Formula; Symmetry; measured; Theory; Volume [Å³ per atom]
Nb2Co2GaBi; I-42d; -; r2SCAN meta-GGA; 16.9
ScPdGe; P-6m2; -; r2SCAN meta-GGA; 17.3
Ba2CuTi2F14; C2/c; -; r2SCAN meta-GGA; 14.5
MgRu2Ge2; P4/mbm; -; r2SCAN meta-GGA; 14.8
CsCaScBr6; P312; -; r²SCAN+rVV10; 39.1
Na3AlBr6; Cmc2_1; -; r²SCAN+rVV10; 30.1
La2Ni2In; P4/mbm; -; r2SCAN meta-GGA; 22.6
ScMg2Pd3; P4/mmm; -; r2SCAN meta-GGA; 16.5
potassium pentafluoroantimonate(III); Cmcm; volume = 17.31 Å³/atom (diffraction); r2SCAN meta-GGA; 16.9
La4AuO7; C2/m; -; r2SCAN meta-GGA; 15.9
C9H5Cl2NO; P2/c; -; r²SCAN+rVV10; 11.3
PmBiO4; C2/c; -; r2SCAN meta-GGA; 14.0
MgPt2Zn; P4/mmm; -; r2SCAN meta-GGA; 14.8
La3Cu3Zn8; Immm; -; r2SCAN meta-GGA; 18.6
Mo4BeB3; Pmm2; -; r2SCAN meta-GGA; 10.5
ZnMnGa4S8; C2; -; r2SCAN meta-GGA; 21.4
ThFe4Al8; I4/mmm; -; r2SCAN meta-GGA; 15.1
BaCuBr3; P21/c; -; r²SCAN+rVV10; 29.5
SrRu2GeP; I4mm; -; r2SCAN meta-GGA; 18.4
Sc4Pt2ZnGa; R-3m; -; r2SCAN meta-GGA; 18.1
PuRhIrGe2; I-4m2; -; r2SCAN meta-GGA; 17.9
Rb4NiSbCl12; Cmmm; -; r²SCAN+U+rVV10; 26.8
C24H24MnN6O8S2; P-1; -; r²SCAN+rVV10; 9.1
Zr3VZn8; R3m; -; r2SCAN meta-GGA; 15.9
TaNbIn; I4mm; -; r2SCAN meta-GGA; 19.2
NpHTeI; R3m; -; r²SCAN+rVV10; 26.3
K2Ge(OH)6; R-3; -; r2SCAN meta-GGA; 9.7
C10H14N8NiO2; C2/m; volume = 10.42 Å³/atom (193 K, diffraction); r²SCAN+rVV10; 10.0
C17H11N5O2; P-1; -; r²SCAN+rVV10; 9.5
La3CoBi; Pm; -; r²SCAN+rVV10; 29.6
TaVIr2Si2; Pm; -; r2SCAN meta-GGA; 16.4
TiFe7; Im-3m; -; r2SCAN meta-GGA; 12.0